1. LuBiO4 (space group P2/c), (001) surface, 10.8 Å film: PBEsol surface energy γ 1.2 J/m^2
2. rhombohedral In$_2$S$_3$ (space group R$\bar{3}$c, #167), (10$\bar{1}$0) slab, 7.6 Å thick layer: HSE06 theoretical band-gap energy 2.5 eV [measured: bulk In2S3 (I41/amd): band gap = 2.12 eV (powder, optical characterisation)]
3. monoclinic BiTaO$_4$ (space group Cm, #8), (010) slab, 3.9 Å thick layer: HISS theoretical band-gap energy 5.1 eV [measured: bulk BiTaO4 (phase not stated): band gap = 2.7 eV]
4. orthorhombic ordered Ba$_{0.5}$Sr$_{0.5}$PtPb$_3$ (space group Amm2, #38): rMGGAC electronic DOS in a window of about ±0.4 eV centered on the Fermi energy 0.378 states/eV per atom